Computed values

When the (010) surface of Pd6ZnIn5 (C2/m) (20.5 Å film) is calculated with r2SCAN+SOC, the calculated energy band gap is 0.0 eV. We ran r2SCAN meta-GGA on a neutral Si vacancy defect (VSi) (site 1 of 2) in orthorhombic Ni3RuSi8 (Fmmm) (24-site supercell) and found that its mean outward displacement of first-shell atoms from the defect site is -0.009 Å and its greatest distance moved by any host atom is 0.090 Å. We ran SevenNet-0 (machine-learned potential) on neutral H at an interstitial site (H(i)) in cubic Rh4InLiO8 (F-43m) (28-atom supercell, referenced to the pure elements) and found that its formation energy E_f is -0.1 eV. When cubic ZnCoRhMn (F-43m) is calculated with DFT (PBEsol), the formation enthalpy is -0.1 eV/atom. We ran DFT (PBEsol) on orthorhombic Pb8Se5STe2 (F222) (remark: doubtful: the cell's symmetry or starting geometry may have kept it from a lower structure) and found that its energy relative to the composition-weighted average of Pb4Se3Te and Pb4S3Te in their Fmmm forms is 3.455 meV/atom. We ran MS2 on Sc replacing W (ScW) in a sheet of tungsten(IV) selenide (x_Sc = 25%) and found that its workfunction is 5.5 eV. We ran HSE06 hybrid DFT on tetragonal AgCaBa4 (P4/mmm) (remark: doubtful: it includes the strain energy of another functional's geometry) and found that its formation enthalpy is -0.1 eV/atom. When tetragonal GaPtNb6(100) (I4/mmm) (t_film = 11.9 Å) is calculated with r2SCAN meta-GGA, the workfunction is 4.6 eV. When open-framework elemental silicon (Si24) (Cmcm) is calculated with HSE06 hybrid DFT, the calculated largest eigenvalue gap in the neighborhood of the Fermi level is 1.143 eV and the calculated E_gap (HOMO-LUMO) is 1.143 eV. As measured, it has a band gap of 1.29 eV (powder, optical absorption edge). When Se replacing O (SeO) (2-fold site) in monoclinic zinc tungsten oxide (P2/c) (substitution level 1/16) is calculated with r2SCAN-L (remark: doubtful: it includes the strain energy of another functional's geometry), the energy of substitution is 4.1 eV. We ran DFT (PBEsol) on a neutral Ga vacancy defect (VGa) (9-fold site) in rhombohedral Ga8InAg6 (R-3) (30-site supercell) and found that its DOS within ~0.4 eV of E_F is 0.310 states/eV per atom. When a neutral Pd vacancy defect (VPd) (site 1 of 4) in tetragonal Pd9HfSc2 (P4/mmm) (24-atom supercell, referenced to the pure elements) is calculated with DFT (PBEsol), the formation energy E_f is 2.2 eV. We ran OFR2 on tetragonal lead(II) chromate (I4_1/a) and found that its calculated energy band gap is 1.4 eV. As measured, PbCrO4 (monazite, monoclinic P21/n, P21/c) has a band gap of 2.3 eV (optical absorption). We ran HISS on neutral O at an interstitial site (O(i)) in stannite-type MnCu2GeSe4 (32-site supercell) and found that its total spin moment per cell is 20 Bohr magnetons and its maximum site-projected spin moment is 4.569 Bohr magnetons. When Se replacing F (SeF) (site 2 of 3) in monoclinic BaBOF3 (P2_1/c) (substitution level 1/24) is calculated with HSE06 hybrid DFT, the calculated largest eigenvalue gap in the neighborhood of the Fermi level is 3.991 eV, the calculated E_gap (HOMO-LUMO) is 1.526 eV and the total spin moment per cell is 1 Bohr magnetons. We ran r2SCAN+D3(BJ) on monoclinic SnTiSe4 (C2/m) (remark: doubtful: it includes the strain energy of another functional's geometry) and found that its formation enthalpy is -0.8 eV/atom.